AgRh2Hf (space group P4/mmm, No. 123), neutral Ag vacancy (V_Ag), 32-atom supercell / DFT-r2SCAN / DOS near E_F (about ±0.4 eV): 0.856 states/eV per atom
Cr4FeMgO8 (space group Imm2, No. 44) / TM / DOS near E_F (about ±0.4 eV): 0.202 states/eV per atom / spin polarization around the Fermi energy: -99.92 % / largest local spin magnetic moment μ_spin: 3.422 μ_B
RhY3Si3 (space group P-1, No. 2) / optB88-vdW / DOS near E_F (about ±0.4 eV): 0.602 states/eV per atom
PtTe (space group R-3m, No. 166), substitutional I impurity at the Te site (I_Te), 1/26 substitution / r²SCAN+D3(BJ) / DOS near E_F (about ±0.4 eV): 0.419 states/eV per atom
Sn3Ti5 (space group P6_3/mcm, No. 193), substitutional Bi impurity at the Sn site (Bi_Sn), 1/12 substitution / DFT-r2SCAN / DOS near E_F (about ±0.4 eV): 0.855 states/eV per atom
MnCrVTi (space group F-43m, No. 216) / DFT-r2SCAN / DOS near E_F (about ±0.4 eV): 1.194 states/eV per atom
Zr5GeSb3 (space group P6_3/mcm, No. 193), substitutional Al impurity at the Ge site (Al_Ge), 1/4 substitution / DFT-HSE06 / DOS near E_F (about ±0.4 eV): 0.363 states/eV per atom
BiZr6Sb (space group Pm-3, No. 200), substitutional Cd impurity at the Bi site (Cd_Bi), 1/4 substitution / DFT-r2SCAN / DOS near E_F (about ±0.4 eV): 1.217 states/eV per atom
YAg6Al4 (space group P-6m2), neutral Al vacancy (10-fold site), 33-atom cell / DFT-HSE06 / DOS near E_F (about ±0.4 eV): 0.347 states/eV per atom
Sc3MgN (space group P1, No. 1), neutral Sc vacancy (V_Sc) (site 3 of 6), 30-atom supercell / v2-sregTM / DOS near E_F (about ±0.4 eV): 0.952 states/eV per atom
SnZr2 (space group Pnma, No. 62) / SG4 / DOS near E_F (about ±0.4 eV): 0.884 states/eV per atom
PtTi3Si4 (space group Pm, No. 6), neutral Ti vacancy (V_Ti) (site 1 of 3), 32-atom supercell / v2-sregTM / DOS near E_F (about ±0.4 eV): 0.552 states/eV per atom
Y5Ge3 (space group Fmmm), neutral Ge vacancy (9-fold site), 32-atom cell / DFT-r2SCAN / DOS near E_F (about ±0.4 eV): 0.939 states/eV per atom
Al3Pt2La (space group P6/mmm, No. 191), neutral La vacancy (V_La), 36-atom supercell / DFT-r2SCAN / DOS near E_F (about ±0.4 eV): 0.478 states/eV per atom
In2RuMg (space group Cmcm, No. 63), substitutional Os impurity at the Ru site (Os_Ru), 1/6 substitution / DFT-r2SCAN / DOS near E_F (about ±0.4 eV): 0.378 states/eV per atom
Ni3Pd3FeMn (space group P4mm, No. 99), neutral antisite Ni on the Mn sublattice (Ni_Mn), 32-atom supercell / DFT-r2SCAN / DOS near E_F (about ±0.4 eV): 0.654 states/eV per atom / spin polarization around the Fermi energy: -54.76 % / M_tot per cell: 38.04 μ_B / largest local spin magnetic moment μ_spin: 4.069 μ_B
Sn2Zn3Pt2 (space group P6_3/mmc, No. 194), neutral Pt vacancy (V_Pt) (11-fold site), 42-atom supercell / DFT-r2SCAN / DOS near E_F (about ±0.4 eV): 0.266 states/eV per atom
RuV11 (space group C2/m, No. 12), substitutional Ta impurity at the vanadium site (Ta_V) (site 3 of 5), 1/22 substitution / DFT-PBEsol / DOS near E_F (about ±0.4 eV): 1.301 states/eV per atom
Ta3Ba2NaO9 (space group P-3m1, No. 164), neutral Ta self-interstitial (Ta_i), 30-atom supercell / DFT-HSE06 / DOS near E_F (about ±0.4 eV): 0.180 states/eV per atom
Ta3HfC2 (space group P-3m1, No. 164), substitutional Na impurity at the Hf site (Na_Hf), with 16.7% sodium / r²SCAN+SOC / DOS near E_F (about ±0.4 eV): 0.442 states/eV per atom
La2Rh3CuAl4 (space group P-4m2), Ag substituting for Rh (4-fold site), 1 in 12 / DFT-HSE06 / DOS near E_F (about ±0.4 eV): 0.590 states/eV per atom
Pt4Cr (space group C2/m, No. 12), substitutional Zn impurity at the Pt site (Zn_Pt) (site 1 of 2), 1/24 substitution / DFT-PBEsol / DOS near E_F (about ±0.4 eV): 1.109 states/eV per atom / spin polarization around the Fermi energy: 1.11 % / M_tot per cell: 0.467 μ_B / largest local spin magnetic moment μ_spin: 2.302 μ_B
Co4N (space group Pm-3m) / TM / DOS near E_F (about ±0.4 eV): 1.021 states/eV per atom / spin polarization around the Fermi energy: -73.32 % / largest local spin magnetic moment μ_spin: 1.991 μ_B [expt.: Co4N (Pm-3m): ordered moment 1.75 μB (film, for Co, 17 K, polarised neutron reflectivity at 0.5 T)]
VRh3 (space group Pm-3m) / AM05 / DOS near E_F (about ±0.4 eV): 0.766 states/eV per atom